{"compound": "VO2", "space_group": "I4/m", "method": "HSEsol", "net moment [μB/atom]": 0.33}
{"compound": "AlGa3N4", "space_group": "P3m1, trigonal", "system": "-2.25% uniaxial deformation along [11-20], cell otherwise fixed", "method": "GW (G0W0@PBE)", "calculated band gap [eV]": 3.65, "experiment": "AlGa3N4 (alloy, P63mc): band gap 3.95 eV (film, 106 nm, 300 K, spectroscopic ellipsometry)"}
{"compound": "Al2BiAs", "space_group": "P-4m2, tetragonal", "method": "SevenNet-l3i5 (machine-learned potential)", "energy of formation [eV/atom]": -0.14}
{"compound": "InI3", "system": "free-standing 2D crystal", "method": "DFT (PBEsol)", "remark": "without LO-TO splitting", "top optical phonon [cm-1]": 183}
{"compound": "Ba2SnTiO6", "space_group": "P4/mmm, tetragonal", "method": "DFT (PBE)", "hole mass (harmonic mean over directions) [m_e]": 1.108}
{"compound": "IrCu5", "space_group": "R-3m, rhombohedral", "system": "at 1.5 gigapascals", "method": "DFT (PBE)", "density of states within about 0.2 eV of the Fermi level [states/eV per atom]": 0.579}
{"compound": "SnSi2", "space_group": "C2/m, monoclinic", "system": "+2% uniaxial deformation along [001], cell otherwise fixed", "method": "DFT (PBE)", "density of states within about 0.4 eV of the Fermi level [states/eV per atom]": 0.164, "energy relative to the unstrained cell [meV/atom]": 3.302, "uniaxial stress, positive in tension [GPa]": 2.053}
{"compound": "Sc2InAlN4", "space_group": "C2/m, monoclinic", "system": "sheared by +4.5% between the [010] and [100] axes", "method": "DFT (PBE)", "calculated band gap [eV]": 1.54}
{"compound": "Pb2SSe", "space_group": "Fd-3m, cubic", "method": "MS2", "hole mass (harmonic mean over directions) [m_e]": 0.112}
{"compound": "brannerite-type ZnV2O6", "space_group": "C2/m, monoclinic", "method": "DFT (PBEsol)", "calculated smallest direct gap [eV]": 2.200, "experiment": "smallest direct gap 2.6 eV (powder, diffuse reflectance)"}
{"compound": "FePt", "space_group": "Pm-3m", "method": "WC", "remark": "not the ground state", "density of states within about 0.2 eV of the Fermi level [states/eV per atom]": 1.398, "mean Fermi velocity [10⁵ m/s]": 3.118, "spin polarisation near the Fermi level [%]": -79.75, "largest spin moment on one atom [μB]": 3.025, "experiment": "FePt (CuAuI type, P4/mmm): ordered moment 2.8 μB (for Fe, 300 K, ordered, moment parallel to c, neutron diffraction)"}
{"compound": "Al2PAs", "space_group": "R3m, rhombohedral", "system": "-1.5% biaxial strain parallel to (0001)", "method": "DFT (PBE)", "strain normal to the (0001) plane [%]": 0.771}
{"compound": "CuAlNCl", "space_group": "R3m, rhombohedral", "method": "vdW-DF-cx", "remark": "without LO-TO splitting", "top optical phonon [cm-1]": 723}
{"compound": "HgInGaTe4", "space_group": "I-4, tetragonal", "system": "+1.5% biaxial strain parallel to (001)", "method": "DFT (PBE)", "hole mass (harmonic mean over directions) [m_e]": 0.169, "energy relative to the unstrained cell [meV/atom]": 1.272, "mean in-plane stress, positive in tension [GPa]": 0.376}
{"compound": "TaNbP2", "space_group": "Imm2, orthorhombic", "system": "+1% biaxial strain parallel to (010)", "method": "WC", "volume [Å³/atom]": 15.8}
{"compound": "PtCu3", "space_group": "R-3m", "method": "PET-OMat-S (machine-learned potential)", "volume [Å³/atom]": 13.0}